Computed values

Calculations on CoNiPt4 [#123] (1/1 superlattice) with WC yield a magnetic moment of 0.67 μB per atom.
Calculations on Se4TiZr [#10] with LDA yield a density of states within about 0.4 eV of the Fermi level of 0.315 states/eV per atom.
With r²SCAN, we obtain for AsBaCoPRh [#21] (2/2 superlattice) a density of states within about 0.4 eV of the Fermi level of 0.738 states/eV per atom.
Calculations on FePrSi2 [#63] with PBEsol yield a lattice constant a of 4.007 Å, a lattice constant b of 16.39 Å, a lattice constant c of 3.992 Å, a density of 6.409 g/cm³, a mean distance to the nearest neighbour of 2.472 Å and a mean distance from Si to its 3 nearest neighbours of 2.313 Å. Experiment gives FePrSi2 (Cmcm) a = 4.103, b = 17.04, c = 4.016 Å (diffraction, on the paper's own axes).
With PET-MAD-S 1.6 (machine-learned potential), we obtain for Pd3Se [Cmcm] a bulk modulus of 119 GPa.
With WC, we obtain for yttrium platinum borocarbide (YPt2B2C) [#139] a density of states within about 0.4 eV of the Fermi level of 0.328 states/eV per atom.
Calculations on FeIrRh6 [#164] (2/2 superlattice) with PBEsol+DMFT yield a largest lasting moment of a d shell in the paramagnet of 2.708 μB and a largest instantaneous moment of a d shell of 2.922 μB.
Calculations on a sheet of GeP (two layers, turned 180°, P over Ge) with HLE17 yield an ionization energy of 6.61 eV.
Calculations on Cd2SiGeN4 [I-4] (1 + 1 superlattice) with LAK yield a hole mass (harmonic mean over directions) of 1.189 m_e.
Calculations on wurtzite gallium monoarsenide [#186] with HSE03 yield a volume of 23.0 Å³ per atom. In the lab, GaAs (F-43m) shows a volume of 22.59 Å³/atom (diffraction).
Calculations on MnSSe [#164] (4/4 superlattice) with PBEsol+DMFT yield a largest lasting moment of a d shell in the paramagnet of 3.025 μB and a largest instantaneous moment of a d shell of 3.279 μB.
With SevenNet-l3i5 (machine-learned potential), we obtain for PdPtTe2 [#187] (2/2 superlattice) a volume of 22.4 Å³ per atom.